According to DFT-PBE, the CoO₂Pd delafossite(112̄0) surface (8.4 Å thin film) (remark: doubtful: it includes the strain energy of another functional's geometry) has a surface energy of 1.52 J/m^2. At the DFT (r2SCAN) level, In replacing Sn (In_{Sn}) (site 1 of 4) in rhombohedral ordered Sn₀.₅Ge₀.₁₂₅Si₀.₃₇₅ (space group R3m) (6.25% In-doped, under +1% (0001) epitaxial strain) shows a N(E) within ~0.4 eV of EF of 0.155 states/eV per atom. At the PET-OMat-S (machine-learned potential) level, 3C-CSi (space group F4̄3m) shows a volume of 10.5 Å³/atom. In the lab, it shows a volume of 10.35 Å³/atom (diffraction). At the DFT-PBEsol level, a neutral Mn antisite on the Co site (Mn_{Co}) in cubic CoMnTi₂ (space group Fm3̄m) (32-atom supercell) shows an average outward relaxation of the first-neighbor shell around the defect of -0.020 Å and a maximum change in position of a host atom of 0.020 Å. At the DFT (LDA) level, tetragonal Al₂CuNi (space group P4/mmm) shows a N(E) within ~0.2 eV of EF of 0.216 states/eV per atom and a mean magnitude of the group velocity on the Fermi surface of 9.012 10⁵ m/s. According to PET-OMat-S (machine-learned potential), the trigonal AsGaInN(112̄0) surface (space group P3m1) (5.6 Å thin film) has a surface energy of 0.56 J/m^2. According to optB88-vdW, the orthorhombic Ag₂Cd(100) surface (space group Immm) (9.1 Å thin film) has a N(E) within ~0.2 eV of EF of 0.353 states/eV per atom. At the DFT-PBEsol level, monoclinic As₃Ga₆PSb₂ (space group Cm) shows a N(E) within ~0.4 eV of EF of 0.323 states/eV per atom. According to HSE06@PBE, the (110) surface of Cs2RbI3 (space group I4/mmm) (15.1 Å film) has a calculated min. direct gap of 4.839 eV. At the DFT-PBE level, the orthorhombic ordered Sn₀.₂₅Si₀.₇₅(100) surface (space group Fmm2) (8.1 Å layer with hydrogen surface passivation) shows a valence band maximum below the vacuum level of 4.75 eV. At the PBEsol+D3(BJ) level, the (110) surface of zinc-blende ZnSe (space group F-43m) (10.0 Å film) shows a surface energy of 0.74 J/m^2. In the lab, the (110) surface of ZnSe (F-43m) shows a surface energy of 0.6 J/m² ((110) face, fracture energy, fracture experiments). At the PBE+D3 level, a film with its surfaces parallel to the (101̄0) planes of AuCuSn₂ (~8 Å thick, outermost Sn replaced by In) shows a calculated VBM–CBM gap of 0.00 eV. According to DFT-PBEsol, a neutral Sc vacancy in ScAl2N3 (space group P3m1) (24-atom cell) has a calculated widest band gap in the vicinity of the Fermi level of 1.758 eV and a calculated energy gap between occupied and unoccupied states of 0.063 eV. According to PET-OMAD-S (machine-learned potential), a neutral Sr vacancy defect (Vac_{Sr}) in alpha-Si₂Sr (supercell of 24 atoms, under strontium-rich conditions) has an E_f of 2.53 eV. According to DFT (LDA), the C49 Si₂Ti(001) surface (space group Cmcm) (5.3 Å thin film) (remark: doubtful: it includes the strain energy of another functional's geometry) has a surface energy of 2.09 J/m^2. According to DFT-PBEsol, a neutral Ga vacancy in GaAlO3 (space group R32) (40-atom cell) has a net μ_spin per cell of 3 Bohr magnetons and a largest local spin magnetic moment μ_spin of 0.380 Bohr magnetons. At the DFT-PBE level, a neutral F vacancy defect (Vac_{F}) (next to 4 Cs and 2 Rb) in cubic ordered Cs₀.₇₅Rb₀.₂₅F (space group Pm3̄m) (32-atom supercell) shows a net μ_spin per cell of 0.926 Bohr magnetons and a largest local spin magnetic moment μ_spin of 0.129 Bohr magnetons. According to DFT (r2SCAN), tetragonal ordered Ge₂.₅Si₀.₅N₄ (space group I4̄) has an a-axis length of 6.769 Å and a unit cell dimension c of 6.713 Å. According to HSE06@PBE, rocksalt NY has a calculated VBM–CBM gap of 1.26 eV. As measured, it has a band gap of 1.5 eV. According to DFT-PBEsol, the orthorhombic ordered In₀.₆Ga₀.₄P₀.₈As₀.₂(010) surface (space group Imm2) (4.1 Å thin film) has a surface energy of 0.58 J/m^2. At the DFT (LDA) level, the (100) surface of GaSn (space group I-4m2) (16.6 Å film) shows a N(E) within ~0.2 eV of EF of 0.438 states/eV per atom. At the r2SCAN+rVV10 level, the Ir(110) surface (8.1 Å thin film) shows a N(E) within ~0.2 eV of EF of 1.151 states/eV per atom. At the MACE-MPA-0 (machine-learned potential) level, CoPtAl2 (space group P21) (remark: without LO-TO splitting) shows a highest phonon wavenumber at q = 0 (without LO–TO splitting) of 352 cm^-1. At the DFT-PBEsol level, a neutral Se vacancy (site 5 of 7) in Te2Se7 (space group P1) (36-atom cell, Te-rich) shows an E_f of 1.04 eV. According to r2SCAN+D3(BJ)-ATM, a neutral Ti antisite on the Mg site (Ti_{Mg}) (4-fold site) in monoclinic ordered Mg₂Hf₀.₅Ti₀.₅O₄ (space group C2/m) (28-atom supercell) has a net μ_spin per cell of 0.067 Bohr magnetons and a largest local spin magnetic moment μ_spin of 0.586 Bohr magnetons. At the DFT (LDA) level, hcp Sc (space group P63/mmc) shows a N(E) within ~0.2 eV of EF of 2.038 states/eV per atom and a mean magnitude of the group velocity on the Fermi surface of 2.260 10⁵ m/s. According to r2SCAN+D3(BJ), a freestanding sheet of trigonal SSe₅Sn₃ (space group P31m) (2L) has an average nearest-neighbor distance of 2.655 Å, a thickness between the outermost atoms of 9.386 Å and an average interlayer distance d of 6.218 Å. According to DFT (r2SCAN), Co2NiSi6 (space group C2/m) has a N(E) within ~0.4 eV of EF of 0.224 states/eV per atom. According to DFT-PBE, the zircon-type LuO₄V(110) surface (7.5 Å thin film) has a valence band maximum below the vacuum level of 7.53 eV. According to PBE+D3(BJ), a neutral Br vacancy in alpha-TiNBr (space group Pmmn) (24-atom cell) has an average outward relaxation of the first-neighbor shell around the defect of 0.152 Å and a maximum change in position of a host atom of 0.211 Å. According to PET-MAD-S 1.6+D3(BJ) (machine-learned potential), a neutral Ga antisite on the Al site (Ga_{Al}) (next to 1 As and 3 P) in triclinic Al₂As₃Ga₄P₃ (space group P1) (36-atom cell, μi = μi(pure element)) has an E_f of 0.38 eV. At the DFT-PBEsol level, a freestanding sheet of MoTe₂ shows an electron affinity of 3.74 eV.